Relaxed structures from a DFT study of Ir on Dy's site in Dy2O3 (Ia-3)

They can include metastable forms and reference structures, such as a clean host or a free molecule. Learned potentials proposed many of the starting structures, and made any amorphous part.

A periodic cell (Dy31IrO48, charge +1, net moment 1 μB), relaxed in HSE06:
80
Lattice="0 0 -10.5989 0 10.5989 0 10.5989 0 0" pbc="T T T"
Dy 7.983 2.253 -10.572
Dy 2.635 2.974 -10.569
O 9.214 9.303 -9.691
O 3.832 1.378 -9.56
O 6.829 3.912 -9.566
O 1.496 6.72 -9.566
O 9.737 1.332 -9.328
O 1.039 3.83 -9.225
O 6.35 6.82 -9.244
O 4.181 9.102 -9.238
O 1.25 9.746 -9.249
O 6.71 1.034 -9.099
O 3.924 4.252 -9.099
O 9.23 6.392 -9.105
Dy 5.318 2.657 -8.294
Dy 0.007 7.971 -8.338
Dy 2.978 0.042 -7.964
Dy 7.612 5.313 -7.956
Dy 8.329 10.56 -7.973
Dy 2.308 5.321 -7.947
Dy 0.04 2.638 -7.624
Dy 5.278 7.95 -7.619
O 1.376 1.038 -6.777
O 9.242 4.243 -6.826
O 3.92 6.353 -6.791
O 6.672 9.552 -6.823
O 4.25 1.499 -6.681
O 6.352 3.806 -6.678
O 1.038 6.823 -6.681
O 9.561 9.092 -6.7
O 9.105 1.365 -6.412
O 1.5 3.924 -6.355
O 6.788 6.675 -6.355
O 3.773 9.243 -6.357
Dy 5.298 -0.001 -5.302
Dy 10.597 0 -5.302
Dy 2.658 2.312 -5.288
Dy 7.956 2.981 -5.318
Dy 5.298 5.299 -5.302
Dy 10.597 5.299 -5.302
Dy 2.641 7.617 -5.285
Dy 7.938 8.286 -5.316
O 6.823 1.355 -4.247
O 3.808 3.923 -4.248
O 9.096 6.675 -4.248
O 1.491 9.233 -4.193
O 1.036 1.507 -3.904
O 9.559 3.776 -3.923
O 4.245 6.792 -3.926
O 6.347 9.099 -3.922
O 3.924 1.047 -3.781
O 6.676 4.246 -3.813
O 1.354 6.355 -3.778
O 9.22 9.56 -3.826
Dy 5.32 2.649 -2.985
Dy 10.557 7.96 -2.98
Dy 8.288 5.276 -2.656
Dy 2.267 0.037 -2.631
Dy 2.985 5.286 -2.648
Dy 7.618 10.557 -2.64
Dy 10.588 2.627 -2.266
Dy 5.278 7.941 -2.309
O 1.366 4.206 -1.499
O 6.672 6.347 -1.505
O 3.886 9.564 -1.504
O 9.346 0.852 -1.355
O 6.415 1.495 -1.366
O 4.245 3.778 -1.36
O 9.557 6.769 -1.379
O 0.86 9.266 -1.276
O 9.101 3.878 -1.037
O 3.768 6.686 -1.037
O 6.765 9.22 -1.044
O 1.383 1.296 -0.913
Ir -0.001 0 -0.003
Dy 5.298 -0.001 -0.002
Dy 5.298 5.299 -0.003
Dy 10.598 5.299 -0.003
Dy 7.962 7.624 -0.034
Dy 2.613 8.345 -0.033

A periodic cell (Dy31IrO48), relaxed in HSE06:
80
Lattice="0 0 -10.5989 0 10.5989 0 10.5989 0 0" pbc="T T T"
Dy 7.994 2.255 -10.58
Dy 2.626 2.965 -10.579
O 9.195 9.289 -9.668
O 3.824 1.377 -9.555
O 6.817 3.92 -9.562
O 1.497 6.696 -9.568
O 9.666 1.401 -9.294
O 1.045 3.825 -9.224
O 6.354 6.816 -9.242
O 4.215 9.109 -9.237
O 1.307 9.668 -9.201
O 6.696 1.033 -9.103
O 3.925 4.249 -9.098
O 9.233 6.384 -9.11
Dy 5.317 2.651 -8.293
Dy 0.022 7.996 -8.346
Dy 2.962 0.022 -7.974
Dy 2.307 5.318 -7.95
Dy 7.619 5.308 -7.962
Dy 8.344 10.578 -7.997
Dy 0.021 2.627 -7.636
Dy 5.287 7.959 -7.622
O 1.376 1.046 -6.775
O 9.239 4.244 -6.819
O 3.925 6.353 -6.793
O 6.678 9.558 -6.821
O 4.249 1.503 -6.675
O 6.353 3.807 -6.675
O 1.038 6.817 -6.681
O 9.563 9.099 -6.699
O 9.107 1.365 -6.385
O 1.502 3.926 -6.352
O 6.791 6.673 -6.358
O 3.781 9.24 -6.357
Dy -0.001 -0.001 -5.302
Dy 5.298 0 -5.303
Dy 2.65 2.307 -5.283
Dy 7.958 2.98 -5.312
Dy 5.299 5.3 -5.301
Dy 10.597 5.299 -5.301
Dy 2.639 7.619 -5.292
Dy 7.945 8.29 -5.319
O 9.095 6.671 -4.253
O 6.815 1.358 -4.246
O 3.806 3.926 -4.247
O 1.49 9.233 -4.218
O 1.033 1.498 -3.904
O 9.557 3.78 -3.922
O 4.243 6.792 -3.929
O 6.347 9.096 -3.93
O 3.919 1.039 -3.784
O 6.671 4.243 -3.809
O 1.357 6.355 -3.785
O 9.22 9.552 -3.828
Dy 5.307 2.639 -2.981
Dy 10.574 7.971 -2.967
Dy 8.288 5.282 -2.655
Dy 2.254 0.021 -2.606
Dy 2.978 5.289 -2.642
Dy 7.633 10.574 -2.63
Dy 10.576 2.603 -2.257
Dy 5.281 7.947 -2.312
O 1.363 4.216 -1.494
O 6.67 6.348 -1.505
O 3.901 9.564 -1.502
O 9.288 0.933 -1.405
O 6.383 1.492 -1.368
O 4.243 3.783 -1.361
O 9.552 6.772 -1.38
O 0.932 9.196 -1.312
O 9.098 3.902 -1.037
O 3.78 6.679 -1.042
O 6.772 9.221 -1.048
O 1.399 1.308 -0.934
Dy 5.298 0.001 -0.004
Dy 5.298 5.3 -0.001
Dy 10.598 5.298 -0.002
Dy 7.971 7.633 -0.026
Dy 2.603 8.344 -0.022
Ir 10.596 10.597 -0.004

A periodic cell (Dy31IrO48, charge -1, net moment 1 μB), relaxed in HSE06:
80
Lattice="0 0 -10.5989 0 10.5989 0 10.5989 0 0" pbc="T T T"
Dy 7.955 2.298 -10.585
Dy 2.616 2.949 -10.589
O 3.807 1.375 -9.557
O 6.782 3.937 -9.558
O 1.5 6.678 -9.567
O 9.157 9.314 -9.631
O 1.05 3.821 -9.224
O 6.359 6.816 -9.249
O 4.252 9.115 -9.227
O 1.34 9.628 -9.22
O 6.635 1.03 -9.101
O 9.385 1.699 -9.099
O 3.916 4.248 -9.113
O 9.235 6.38 -9.117
Dy 0.015 8.018 -8.365
Dy 5.296 2.649 -8.293
Dy 2.956 0.011 -7.991
Dy 8.331 0.044 -8.001
Dy 2.304 5.311 -7.957
Dy 7.619 5.304 -7.967
Dy 0 2.655 -7.607
Dy 5.306 7.968 -7.625
O 1.373 1.046 -6.79
O 9.226 4.269 -6.792
O 3.937 6.348 -6.815
O 6.682 9.57 -6.815
O 4.241 1.501 -6.674
O 6.348 3.805 -6.677
O 1.034 6.82 -6.701
O 9.563 9.113 -6.712
O 6.795 6.671 -6.361
O 3.794 9.233 -6.369
O 9.107 1.371 -6.306
O 1.522 3.946 -6.332
Dy 2.64 2.294 -5.281
Dy 7.955 2.985 -5.297
Dy -0.001 5.296 -5.309
Dy 5.298 5.297 -5.307
Dy 2.641 7.609 -5.318
Dy 7.957 8.3 -5.334
Dy -0.001 10.598 -5.307
Dy 5.297 10.597 -5.307
O 3.801 3.923 -4.253
O 9.075 6.646 -4.285
O 1.488 9.225 -4.315
O 6.803 1.361 -4.247
O 1.033 1.481 -3.902
O 9.564 3.773 -3.916
O 4.249 6.79 -3.938
O 6.356 9.094 -3.94
O 3.914 1.025 -3.799
O 6.66 4.247 -3.801
O 1.371 6.322 -3.826
O 9.225 9.548 -3.825
Dy 5.292 2.626 -2.99
Dy 0 7.937 -3.012
Dy 8.294 5.282 -2.659
Dy 2.979 5.292 -2.648
Dy 2.264 10.547 -2.614
Dy 7.642 10.584 -2.624
Dy 10.582 2.576 -2.251
Dy 5.301 7.947 -2.321
O 1.364 4.213 -1.498
O 6.683 6.347 -1.504
O 1.226 8.881 -1.527
O 3.965 9.568 -1.513
O 9.256 0.968 -1.395
O 6.346 1.48 -1.387
O 4.238 3.777 -1.367
O 9.547 6.775 -1.393
O 3.817 6.657 -1.055
O 6.791 9.22 -1.058
O 1.441 1.28 -0.983
O 9.099 3.917 -1.047
Ir 10.597 0 -0.005
Dy 0 5.298 -0.009
Dy 5.299 5.297 -0.009
Dy 7.982 7.646 -0.025
Dy 2.644 8.295 -0.031
Dy 5.299 10.596 -0.007

A periodic cell (Dy31IrO48, charge -2), relaxed in HSE06 with forces of up to 0.13 eV/Å left:
80
Lattice="0 0 -10.5989 0 10.5989 0 10.5989 0 0" pbc="T T T"
Dy 5.306 0.009 -10.575
Dy 7.963 2.309 -10.579
Dy 2.62 2.941 -10.591
O 9.181 9.338 -9.654
O 1.499 6.676 -9.573
O 3.803 1.383 -9.531
O 6.791 3.935 -9.533
O 1.358 9.627 -9.256
O 1.055 3.813 -9.22
O 6.383 6.829 -9.235
O 4.266 9.119 -9.209
O 6.623 1.037 -9.077
O 3.924 4.249 -9.104
O 9.236 6.384 -9.109
O 9.266 1.83 -8.998
Dy 0.017 8.036 -8.383
Dy 5.294 2.652 -8.274
Dy 2.95 0.01 -7.984
Dy 8.337 0.07 -8.013
Dy 2.305 5.314 -7.958
Dy 7.614 5.306 -7.952
Dy 10.589 2.668 -7.592
Dy 5.303 7.97 -7.614
O 1.36 1.052 -6.794
O 9.204 4.271 -6.781
O 3.931 6.345 -6.802
O 6.677 9.579 -6.81
O 4.231 1.506 -6.652
O 6.327 3.816 -6.653
O 1.027 6.825 -6.722
O 9.546 9.115 -6.731
O 3.79 9.228 -6.362
O 9.078 1.378 -6.282
O 1.524 3.952 -6.332
O 6.786 6.671 -6.339
Dy 10.569 0.011 -5.308
Dy 2.62 2.294 -5.256
Dy 7.936 2.986 -5.284
Dy 5.276 5.303 -5.275
Dy 10.585 5.299 -5.323
Dy 2.615 7.604 -5.3
Dy 7.95 8.313 -5.329
Dy 5.284 10.593 -5.292
O 1.43 9.238 -4.423
O 9.073 6.652 -4.283
O 6.778 1.367 -4.232
O 3.766 3.943 -4.213
O 1.018 1.465 -3.903
O 9.557 3.764 -3.913
O 1.35 6.262 -3.894
O 4.252 6.81 -3.915
O 6.346 9.096 -3.929
O 3.88 1.004 -3.785
O 6.644 4.244 -3.775
O 9.204 9.555 -3.828
Dy 5.253 2.625 -2.973
Dy 10.596 7.934 -2.997
Dy 8.3 5.281 -2.657
Dy 2.949 5.392 -2.597
Dy 2.248 10.437 -2.606
Dy 7.639 10.587 -2.608
Dy 5.286 7.972 -2.281
Dy 0.002 2.554 -2.247
O 1.809 8.281 -1.982
O 1.364 4.219 -1.484
O 6.706 6.361 -1.503
O 4.012 9.655 -1.478
O 9.265 0.968 -1.404
O 6.342 1.495 -1.377
O 4.229 3.796 -1.354
O 9.561 6.767 -1.389
O 1.485 1.256 -1.02
O 9.101 3.917 -1.049
O 3.907 6.661 -0.97
O 6.799 9.229 -1.038
Ir 0.069 10.491 -0.154
Dy 0.001 5.291 -0.002
Dy 5.33 5.291 -0.001
Dy 8.005 7.661 -0.028
Dy 2.623 8.303 -0.045

A periodic cell (Dy31IrO48, charge -3, net moment 1 μB), relaxed in HSE06 with forces of up to 0.12 eV/Å left:
80
Lattice="0 0 -10.5989 0 10.5989 0 10.5989 0 0" pbc="T T T"
Dy 10.591 5.305 -10.596
Dy 7.945 7.604 -10.58
Dy 2.61 8.305 -10.564
Dy 5.312 10.592 -10.595
Dy 2.574 2.984 -10.486
Ir 0.389 1.21 -10.28
O 3.88 1.4 -9.551
O 6.808 3.894 -9.578
O 1.484 6.661 -9.583
O 8.885 9.082 -9.348
O 6.324 6.755 -9.221
O 4.32 9.127 -9.221
O 6.687 1.032 -9.116
O 9.422 1.596 -9.134
O 1.036 3.991 -9.115
O 3.941 4.258 -9.057
O 9.209 6.276 -9.118
O 1.505 9.323 -8.894
Dy 5.335 2.627 -8.299
Dy 10.555 7.986 -8.308
Dy 2.929 0.038 -8.013
Dy 7.619 5.26 -7.965
Dy 8.294 10.586 -7.959
Dy 2.307 5.362 -7.943
Dy 0.096 2.615 -7.632
Dy 5.313 7.969 -7.62
O 9.238 4.235 -6.792
O 3.96 6.366 -6.782
O 6.673 9.558 -6.787
O 1.399 1.038 -6.709
O 4.264 1.526 -6.66
O 6.362 3.788 -6.653
O 1.026 6.79 -6.667
O 9.567 9.103 -6.615
O 6.81 6.651 -6.353
O 3.796 9.233 -6.362
O 9.131 1.379 -6.308
O 1.541 3.936 -6.314
Dy 10.58 0.01 -5.264
Dy 2.652 2.292 -5.267
Dy 7.985 2.974 -5.276
Dy 0.002 5.281 -5.307
Dy 5.307 5.293 -5.294
Dy 2.64 7.61 -5.323
Dy 7.954 8.277 -5.304
Dy 5.272 10.593 -5.326
O 6.755 1.365 -4.297
O 9.084 6.64 -4.284
O 1.474 9.205 -4.329
O 3.803 3.934 -4.238
O 6.303 9.055 -3.97
O 1.06 1.478 -3.906
O 9.584 3.811 -3.915
O 4.246 6.792 -3.926
O 3.93 1.014 -3.809
O 6.666 4.239 -3.793
O 1.375 6.317 -3.818
O 9.2 9.516 -3.792
Dy 5.271 2.631 -2.982
Dy 0.009 7.936 -2.985
Dy 7.568 10.586 -2.684
Dy 2.986 5.304 -2.611
Dy 8.292 5.294 -2.648
Dy 2.316 10.495 -2.647
Dy 0.029 2.613 -2.266
Dy 5.293 7.936 -2.296
O 9.014 1.282 -1.85
O 1.392 4.282 -1.454
O 6.646 6.31 -1.513
O 1.253 8.872 -1.522
O 3.986 9.553 -1.501
O 6.274 1.478 -1.382
O 4.247 3.795 -1.364
O 9.527 6.81 -1.385
O 1.724 1.339 -1.15
O 6.805 9.204 -1.067
O 9.063 3.994 -1.039
O 3.82 6.659 -1.015
Dy 7.997 2.273 -0.102
Dy 5.296 5.263 -0.001

A periodic cell (Dy31IrO48, charge -4), relaxed in HSE06 with forces of up to 0.19 eV/Å left:
80
Lattice="0 0 -10.5989 0 10.5989 0 10.5989 0 0" pbc="T T T"
Dy 5.316 0.01 -10.597
Dy 10.578 5.276 -10.588
Dy 7.943 7.591 -10.585
Dy 2.601 8.313 -10.561
Dy 2.528 2.971 -10.472
Ir 0.338 1.358 -10.316
O 3.882 1.404 -9.554
O 6.819 3.886 -9.571
O 1.472 6.674 -9.592
O 8.867 9.056 -9.338
O 6.319 6.749 -9.22
O 4.321 9.131 -9.223
O 6.665 1.008 -9.099
O 9.345 1.559 -9.053
O 1.046 4.05 -9.079
O 9.199 6.267 -9.118
O 3.955 4.272 -9.046
O 1.506 9.31 -8.873
Dy 5.337 2.623 -8.307
Dy 10.55 7.979 -8.309
Dy 2.917 0.052 -8.026
Dy 7.618 5.248 -7.961
Dy 2.318 5.379 -7.947
Dy 8.29 10.57 -7.947
Dy 0.109 2.588 -7.694
Dy 5.312 7.971 -7.622
O 9.238 4.229 -6.802
O 3.97 6.377 -6.772
O 6.659 9.541 -6.768
O 1.396 1.031 -6.71
O 4.264 1.526 -6.661
O 1.03 6.793 -6.667
O 6.357 3.782 -6.649
O 9.564 9.088 -6.607
O 3.789 9.238 -6.366
O 9.119 1.361 -6.276
O 1.563 3.943 -6.314
O 6.81 6.645 -6.35
Dy 10.578 0.013 -5.261
Dy 2.644 2.292 -5.273
Dy 7.998 2.97 -5.278
Dy 0.01 5.257 -5.32
Dy 5.307 5.286 -5.293
Dy 2.638 7.614 -5.321
Dy 7.952 8.272 -5.297
Dy 5.266 10.594 -5.325
O 6.752 1.364 -4.297
O 9.095 6.636 -4.301
O 1.466 9.198 -4.335
O 3.803 3.932 -4.238
O 6.298 9.055 -3.966
O 1.06 1.473 -3.92
O 9.581 3.816 -3.92
O 4.252 6.797 -3.925
O 3.931 1.012 -3.811
O 6.661 4.236 -3.795
O 1.385 6.31 -3.832
O 9.199 9.504 -3.789
Dy 5.272 2.627 -2.974
Dy 0.011 7.921 -2.995
Dy 8.288 5.296 -2.663
Dy 7.568 10.588 -2.681
Dy 2.999 5.31 -2.604
Dy 2.319 10.501 -2.637
Dy 5.294 7.938 -2.288
Dy 0.067 2.609 -2.237
O 9.03 1.271 -1.874
O 1.394 4.335 -1.46
O 6.643 6.31 -1.518
O 1.267 8.845 -1.542
O 3.992 9.553 -1.5
O 6.294 1.477 -1.383
O 4.256 3.802 -1.375
O 9.525 6.811 -1.389
O 1.784 1.379 -1.209
O 9.025 4.023 -1.059
O 6.807 9.202 -1.062
O 3.828 6.665 -1.003
Dy 8.072 2.262 -0.087
Dy 5.298 5.244 -0.003

A periodic cell (Dy31IrO48, charge +3, net moment 3 μB), relaxed in DD-RSH-CAM with forces of up to 0.14 eV/Å left:
80
Lattice="0 0 -10.5989 0 10.5989 0 10.5989 0 0" pbc="T T T"
Dy 7.937 2.29 -10.577
Dy 2.665 3.001 -10.533
O 9.312 9.385 -9.844
O 3.838 1.38 -9.564
O 6.826 3.914 -9.567
O 1.492 6.736 -9.557
O 9.842 1.285 -9.388
O 6.353 6.819 -9.25
O 1.212 9.841 -9.316
O 1.036 3.839 -9.221
O 4.153 9.105 -9.234
O 6.735 1.044 -9.109
O 3.919 4.248 -9.104
O 9.231 6.444 -9.109
Dy 5.323 2.666 -8.28
Dy 0.023 7.938 -8.311
Dy 3 0.068 -7.934
Dy 2.32 5.324 -7.935
Dy 7.616 5.322 -7.948
Dy 8.307 10.574 -7.941
Dy 0.067 2.667 -7.6
Dy 5.275 7.944 -7.62
O 1.379 1.037 -6.762
O 9.247 4.244 -6.822
O 3.915 6.36 -6.784
O 6.683 9.564 -6.83
O 4.247 1.497 -6.681
O 6.359 3.817 -6.685
O 1.034 6.827 -6.687
O 9.554 9.106 -6.738
O 9.105 1.367 -6.448
O 1.496 3.92 -6.353
O 6.78 6.682 -6.363
O 3.779 9.248 -6.357
Dy 5.298 0 -5.302
Dy 10.597 0 -5.302
Dy 2.666 2.321 -5.277
Dy 7.944 2.981 -5.325
Dy 5.298 5.299 -5.302
Dy 10.597 5.299 -5.302
Dy 2.653 7.617 -5.278
Dy 7.931 8.278 -5.327
O 9.1 6.678 -4.25
O 6.818 1.351 -4.247
O 3.816 3.916 -4.24
O 1.491 9.232 -4.157
O 1.043 1.493 -3.865
O 9.563 3.771 -3.917
O 4.237 6.781 -3.919
O 6.349 9.101 -3.923
O 3.913 1.035 -3.773
O 6.681 4.238 -3.82
O 1.35 6.353 -3.782
O 9.217 9.56 -3.841
Dy 5.322 2.654 -2.984
Dy 10.53 7.932 -3.004
Dy 2.289 0.024 -2.663
Dy 2.98 5.276 -2.656
Dy 8.277 5.274 -2.669
Dy 7.596 10.531 -2.67
Dy 10.573 2.66 -2.293
Dy 5.273 7.932 -2.323
O 1.366 4.153 -1.496
O 6.677 6.351 -1.5
O 3.861 9.555 -1.495
O 6.443 1.492 -1.369
O 4.244 3.779 -1.353
O 9.56 6.76 -1.383
O 9.384 0.757 -1.288
O 0.754 9.313 -1.216
O 9.105 3.862 -1.046
O 3.77 6.684 -1.037
O 6.759 9.218 -1.04
O 1.284 1.213 -0.76
Dy 7.931 7.597 -0.07
Dy 5.298 -0.001 -0.002
Ir 10.598 0 -0.003
Dy 5.298 5.299 -0.003
Dy 10.598 5.299 -0.003
Dy 2.659 8.308 -0.027

A periodic cell (Dy31IrO48, charge +2, net moment 2 μB), relaxed in DD-RSH-CAM:
80
Lattice="0 0 -10.5989 0 10.5989 0 10.5989 0 0" pbc="T T T"
Dy 7.957 2.274 -10.572
Dy 2.647 2.986 -10.546
O 9.29 9.365 -9.785
O 3.834 1.379 -9.564
O 6.825 3.916 -9.561
O 1.497 6.724 -9.563
O 9.777 1.309 -9.364
O 1.233 9.782 -9.295
O 1.037 3.835 -9.223
O 6.355 6.821 -9.248
O 4.166 9.106 -9.235
O 6.721 1.038 -9.104
O 3.919 4.246 -9.104
O 9.232 6.43 -9.109
Dy 5.32 2.66 -8.285
Dy 0.026 7.957 -8.328
Dy 2.985 0.056 -7.953
Dy 7.617 5.322 -7.95
Dy 8.323 10.573 -7.96
Dy 2.314 5.321 -7.94
Dy 0.053 2.649 -7.617
Dy 5.276 7.949 -7.62
O 1.377 1.038 -6.765
O 9.244 4.242 -6.824
O 3.917 6.357 -6.787
O 6.681 9.559 -6.829
O 4.245 1.497 -6.681
O 6.356 3.815 -6.683
O 1.039 6.827 -6.686
O 9.56 9.102 -6.727
O 9.106 1.366 -6.431
O 1.496 3.92 -6.355
O 6.782 6.68 -6.359
O 3.775 9.245 -6.359
Dy 5.298 0 -5.302
Dy 10.597 -0.001 -5.301
Dy 2.661 2.315 -5.279
Dy 7.947 2.981 -5.325
Dy 5.297 5.299 -5.303
Dy 10.597 5.3 -5.302
Dy 2.65 7.617 -5.279
Dy 7.937 8.284 -5.326
O 6.821 1.353 -4.245
O 3.814 3.918 -4.243
O 9.099 6.679 -4.248
O 1.491 9.232 -4.173
O 1.038 1.497 -3.877
O 9.558 3.771 -3.919
O 4.241 6.783 -3.921
O 6.352 9.101 -3.923
O 3.915 1.04 -3.774
O 6.679 4.242 -3.818
O 1.352 6.356 -3.78
O 9.219 9.559 -3.837
Dy 5.321 2.65 -2.984
Dy 10.544 7.95 -2.988
Dy 2.98 5.278 -2.653
Dy 8.283 5.276 -2.663
Dy 7.612 10.544 -2.652
Dy 2.273 0.024 -2.644
Dy 10.57 2.64 -2.276
Dy 5.275 7.938 -2.318
O 1.364 4.168 -1.495
O 6.678 6.353 -1.5
O 3.875 9.561 -1.5
O 6.429 1.491 -1.368
O 4.241 3.776 -1.356
O 9.559 6.763 -1.381
O 9.363 0.816 -1.309
O 0.819 9.289 -1.239
O 9.1 3.875 -1.041
O 3.772 6.682 -1.043
O 6.763 9.22 -1.041
O 1.306 1.233 -0.819
Dy 7.949 7.612 -0.057
Ir 10.598 0 -0.002
Dy -0.001 5.3 -0.003
Dy 5.298 5.299 -0.003
Dy 2.639 8.324 -0.032
Dy 5.298 10.598 -0.002

A periodic cell (Dy31IrO48, charge +1, net moment 1 μB), relaxed in DD-RSH-CAM with forces of up to 0.13 eV/Å left:
80
Lattice="0 0 -10.5989 0 10.5989 0 10.5989 0 0" pbc="T T T"
Dy 7.984 2.252 -10.569
Dy 2.633 2.974 -10.57
O 9.224 9.309 -9.7
O 3.836 1.381 -9.559
O 6.826 3.912 -9.563
O 1.494 6.722 -9.567
O 9.74 1.322 -9.331
O 1.247 9.752 -9.259
O 1.042 3.834 -9.223
O 6.352 6.818 -9.244
O 4.176 9.107 -9.238
O 6.712 1.035 -9.101
O 3.922 4.248 -9.101
O 9.229 6.396 -9.108
Dy 5.32 2.657 -8.292
Dy 0.007 7.971 -8.343
Dy 2.978 0.044 -7.966
Dy 7.613 5.314 -7.956
Dy 8.329 10.561 -7.975
Dy 2.309 5.323 -7.947
Dy 0.039 2.637 -7.627
Dy 5.275 7.951 -7.622
O 1.378 1.041 -6.772
O 9.241 4.241 -6.823
O 3.919 6.355 -6.787
O 6.672 9.549 -6.821
O 4.246 1.499 -6.681
O 6.354 3.81 -6.678
O 1.04 6.822 -6.683
O 9.562 9.095 -6.706
O 9.109 1.365 -6.416
O 1.499 3.923 -6.357
O 6.784 6.676 -6.358
O 3.775 9.243 -6.36
Dy 5.298 -0.001 -5.302
Dy 10.597 0 -5.302
Dy 2.657 2.313 -5.284
Dy 7.956 2.979 -5.32
Dy 5.298 5.299 -5.302
Dy 10.597 5.299 -5.302
Dy 2.641 7.619 -5.284
Dy 7.939 8.285 -5.32
O 6.821 1.355 -4.244
O 3.813 3.922 -4.245
O 9.098 6.675 -4.247
O 1.487 9.233 -4.188
O 1.035 1.503 -3.898
O 9.556 3.776 -3.921
O 4.242 6.788 -3.925
O 6.35 9.099 -3.923
O 3.924 1.049 -3.782
O 6.678 4.243 -3.817
O 1.355 6.357 -3.781
O 9.219 9.557 -3.831
Dy 5.321 2.648 -2.982
Dy 10.558 7.961 -2.977
Dy 8.287 5.275 -2.656
Dy 2.268 0.037 -2.629
Dy 2.983 5.285 -2.648
Dy 7.618 10.554 -2.638
Dy 10.589 2.627 -2.261
Dy 5.277 7.941 -2.312
O 1.367 4.202 -1.496
O 6.674 6.35 -1.502
O 3.885 9.563 -1.502
O 6.42 1.492 -1.366
O 4.244 3.78 -1.36
O 9.555 6.764 -1.381
O 9.349 0.847 -1.345
O 0.857 9.276 -1.273
O 9.102 3.876 -1.037
O 3.771 6.686 -1.041
O 6.761 9.217 -1.045
O 1.372 1.289 -0.904
Dy 5.298 0 -0.003
Ir 10.598 0 -0.003
Dy 5.298 5.299 -0.003
Dy 10.598 5.299 -0.003
Dy 7.964 7.625 -0.034
Dy 2.612 8.346 -0.035

A periodic cell (Dy31IrO48), relaxed in DD-RSH-CAM with forces of up to 0.10 eV/Å left:
80
Lattice="0 0 -10.5989 0 10.5989 0 10.5989 0 0" pbc="T T T"
Dy 8 2.252 -10.579
Dy 2.624 2.963 -10.579
O 9.203 9.293 -9.675
O 3.826 1.378 -9.553
O 6.816 3.917 -9.561
O 1.495 6.699 -9.566
O 9.674 1.392 -9.298
O 1.047 3.827 -9.222
O 6.357 6.815 -9.241
O 4.211 9.111 -9.237
O 1.302 9.675 -9.209
O 6.699 1.035 -9.105
O 3.924 4.246 -9.1
O 9.233 6.388 -9.112
Dy 5.318 2.651 -8.293
Dy 0.023 8.001 -8.349
Dy 2.96 0.022 -7.975
Dy 2.307 5.319 -7.951
Dy 7.62 5.308 -7.963
Dy 8.346 10.578 -8.002
Dy 0.021 2.626 -7.638
Dy 5.287 7.959 -7.623
O 1.377 1.048 -6.773
O 9.239 4.241 -6.817
O 3.924 6.356 -6.791
O 6.681 9.557 -6.821
O 4.246 1.5 -6.676
O 6.355 3.809 -6.676
O 1.04 6.816 -6.683
O 9.562 9.102 -6.702
O 9.109 1.365 -6.389
O 1.5 3.925 -6.355
O 6.789 6.674 -6.361
O 3.783 9.24 -6.36
Dy 5.298 0 -5.303
Dy 2.65 2.308 -5.282
Dy 7.959 2.979 -5.312
Dy 5.299 5.3 -5.301
Dy 10.597 5.299 -5.302
Dy 2.638 7.62 -5.293
Dy 7.946 8.29 -5.32
Dy 0 10.598 -5.302
O 9.098 6.673 -4.251
O 6.813 1.359 -4.244
O 3.808 3.925 -4.245
O 1.488 9.233 -4.213
O 1.034 1.496 -3.901
O 9.556 3.781 -3.919
O 4.24 6.79 -3.927
O 6.35 9.098 -3.929
O 3.916 1.04 -3.784
O 6.672 4.24 -3.811
O 1.358 6.357 -3.787
O 9.219 9.551 -3.83
Dy 5.307 2.638 -2.98
Dy 10.574 7.973 -2.966
Dy 8.288 5.281 -2.655
Dy 2.251 0.021 -2.601
Dy 2.977 5.289 -2.641
Dy 7.635 10.574 -2.628
Dy 10.576 2.599 -2.255
Dy 5.281 7.947 -2.312
O 1.363 4.211 -1.492
O 6.671 6.35 -1.503
O 3.898 9.562 -1.499
O 9.293 0.926 -1.396
O 6.387 1.49 -1.368
O 4.24 3.785 -1.362
O 9.55 6.77 -1.381
O 0.925 9.205 -1.308
O 9.101 3.9 -1.039
O 3.78 6.682 -1.043
O 6.77 9.22 -1.05
O 1.39 1.303 -0.926
Dy 5.298 0.001 -0.004
Dy 5.298 5.3 -0.001
Dy 10.598 5.298 -0.002
Dy 7.972 7.635 -0.027
Dy 2.598 8.347 -0.023
Ir 10.595 10.596 -0.004
